Computed values

AlGaIn3As3Sb2 in Cm by MACE-MPA-0+D3(BJ) (machine-learned potential) => volume 28.4 Å³ per atom
germanium dioxide (GeO2) in Cc by MACE-MPA-0+D3(BJ) (machine-learned potential) => volume 16.4 Å³ per atom [experiment: GeO2 (P42/mnm): volume = 9.26 Å³/atom (diffraction)]
Ag4Zn4AlGa3Te12 in P1 by r2SCAN meta-GGA => volume 30.0 Å³ per atom
MnSrF6 in R-3m by r2SCAN meta-GGA => volume 12.4 Å³ per atom
Zn2Cd3Te5 in Cm by bond-order (force field) => volume 31.2 Å³ per atom
wurtzite mercury telluride by PET-OMAD-S (machine-learned potential) => volume 34.6 Å³ per atom [experiment: HgTe (F-43m): volume = 34.01 Å³/atom (diffraction)]
rock-salt zinc oxide in Fm-3m by r2SCAN meta-GGA => volume 9.8 Å³ per atom [experiment: ZnO (P63mc): volume = 11.80 Å³/atom (diffraction)]
Mg4Ag3 in I4/mmm by MACE-MPA-0 (machine-learned potential) => volume 19.1 Å³ per atom
NiCoSi2 in P21 by PET-OMat-S (machine-learned potential) => volume 11.1 Å³ per atom
SnTiZr2O8 in C222 by MACE-MPA-0 (machine-learned potential) => volume 14.0 Å³ per atom
Pd2Se3 in Pbcn by DFT (PBEsol) => volume 19.1 Å³ per atom
Au4Bi4O4Se3S in Imm2 by r2SCAN meta-GGA => volume 19.4 Å³ per atom